TM gives trirutile manganese(II) antimonate (remark: not the ground state) a magnetization M of 0.54 Bohr magnetons per atom. In the lab, MnSb2O6 (trigonal chiral layered, P321) shows a saturation moment per atom of 0.5444 μB (powder, in a saturating field, 2.4 K, pulsed-field magnetisation).

r²SCANh predicts that C7H5NO5 (P-1) (+1.5% biaxial strain in the (001) plane) has a theoretical VBM–CBM gap of 3.50 eV.

HSE06 hybrid DFT gives tetragonal FeRh2Ga3 (P4/mmm, no. 123) (remark: without LO-TO splitting) a highest Γ-point phonon frequency of 281 cm⁻¹.

PBEsol+DMFT predicts that tetragonal YZr4Mn5 (P4/mmm, no. 123) has a largest local d moment surviving at long times in the paramagnet of 1.853 μB, a largest instantaneous d-shell moment m_inst of 2.575 μB and a m*/m_band of 2.499.